Calculated properties

Within r2SCAN+rVV10, Zr4PtCu (I422) is found to have a mean atomic volume of 19.5 Å^3/atom.
Within HSE06+D3(BJ), ZrSnTi2Te8 (C2/m) is found to have a mean atomic volume of 27.3 Å^3/atom.
ZnAuAgMgCa (C222₁, orthorhombic) was studied in PET-OMAD-S (machine-learned potential), where its mean atomic volume equals 20.6 Å^3/atom.
Ga₂In (R3̄m, rhombohedral) was studied in HSE12s, where its mean atomic volume equals 23.4 Å^3/atom.
Within DFT (r2SCAN), Ca2Co2BSi (C2/m) is found to have a mean atomic volume of 17.7 Å^3/atom.
Within DFT (r2SCAN), AlIn₃NAs₃ (Cm, monoclinic) is found to have a mean atomic volume of 22.9 Å^3/atom.
Within optB88-vdW, Zn₂Pt₃Sr (P6/mmm, hexagonal) is found to have a mean atomic volume of 18.7 Å^3/atom.
Ga₂In₂STe₃ (P3m1, trigonal) (+3% biaxial strain parallel to (0001)) was studied in PET-OMAD-S+D3(BJ) (machine-learned potential), where its mean atomic volume equals 29.4 Å^3/atom.
Within hybrid DFT (HSE06), PbGe8C (R3m) is found to have a mean atomic volume of 22.3 Å^3/atom.
Within DFT-PBEsol, Sr2SSe (R-3m) is found to have a mean atomic volume of 28.2 Å^3/atom.
Within r2SCANh, Cu₂CaSiS₄ (I4̄2m, tetragonal) is found to have a mean atomic volume of 19.6 Å^3/atom.
Within SOGGA11, Cu₂PtTi (Cmcm, orthorhombic) is found to have a mean atomic volume of 14.3 Å^3/atom.
Within PET-OMat-S+D3(BJ) (machine-learned potential), wurtzite BP (+2% strain applied along the [112̄0] axis) is found to have a mean atomic volume of 11.6 Å^3/atom. Measurements on unstrained BP (F-43m) find a volume of 11.68 Å³/atom (diffraction).
PtV (P4/mmm, tetragonal) (+3% biaxial strain parallel to (100)) was studied in OFR2, where its mean atomic volume equals 14.5 Å^3/atom. When unstrained PtV (P4/mmm) is measured, the volume is 14.08 Å³/atom (diffraction).
CoRu₂ (P6̄2m, hexagonal) was studied in vdW-DF2, where its mean atomic volume equals 13.7 Å^3/atom.
AuNbTa₃ (Cm, monoclinic) was studied in DFT (r2SCAN), where its mean atomic volume equals 17.9 Å^3/atom.
Within r2SCAN+rVV10, ordered BaI₀.₅Cl₁.₅ (Cm, monoclinic) is found to have a mean atomic volume of 34.5 Å^3/atom.
tetragonal VLaO₄ (P = 3 GPa) was studied in hybrid DFT (HSE06), where its mean atomic volume equals 14.7 Å^3/atom. Experiment gives VLaO4 (P21/c) at ambient pressure a volume of 13.91 Å³/atom (diffraction).
Within PET-OMAD-S (machine-learned potential), La3GeSe2 (C2/m) is found to have a mean atomic volume of 28.4 Å^3/atom.
Within vdW-DF-cx, Pd₄V₃ (P6/mmm, hexagonal) is found to have a mean atomic volume of 13.8 Å^3/atom.
Within DFT (r2SCAN), CaLiBN₂ (I4̄m2, tetragonal) is found to have a mean atomic volume of 16.2 Å^3/atom.
Within MS2, Ga₂TiMg (P4/mmm, tetragonal) is found to have a mean atomic volume of 16.2 Å^3/atom.
Within DFT (r2SCAN), CsAuTe2Se (C2/c) is found to have a mean atomic volume of 37.9 Å^3/atom.
ordered AlP₀.₆As₀.₄ (I4̄m2, tetragonal) was studied in PET-OMat-S (machine-learned potential), where its mean atomic volume equals 21.9 Å^3/atom.
Be₂Hg₃Se₅ (R3m, rhombohedral) was studied in SevenNet-0 (machine-learned potential), where its mean atomic volume equals 25.0 Å^3/atom.
Al₂AuNaSe₄ (I4̄, tetragonal) was studied in N12, where its mean atomic volume equals 24.9 Å^3/atom.
InHgPdBa (R3m, rhombohedral) was studied in PET-MAD-S 1.6 (machine-learned potential), where its mean atomic volume equals 28.9 Å^3/atom.
Within BEEF-vdW, Sn2Ge3 (R3m) is found to have a mean atomic volume of 29.5 Å^3/atom.
Within r2SCAN+D3(BJ), Pt₄HfSe₉Te (P3m1, trigonal) (+2.4% biaxial strain parallel to (0001)) is found to have a mean atomic volume of 22.5 Å^3/atom.
Within PET-OMat-S (machine-learned potential), ZrPSe (Immm, orthorhombic) is found to have a mean atomic volume of 19.5 Å^3/atom.
Within PET-OMat-S (machine-learned potential), TiK₂H₅ (P4/mmm, tetragonal) is found to have a mean atomic volume of 17.9 Å^3/atom.
CaY2SnO6 (R3) (+4.5% biaxial strain in the (10-10) plane) was studied in DFT (r2SCAN), where its mean atomic volume equals 14.6 Å^3/atom.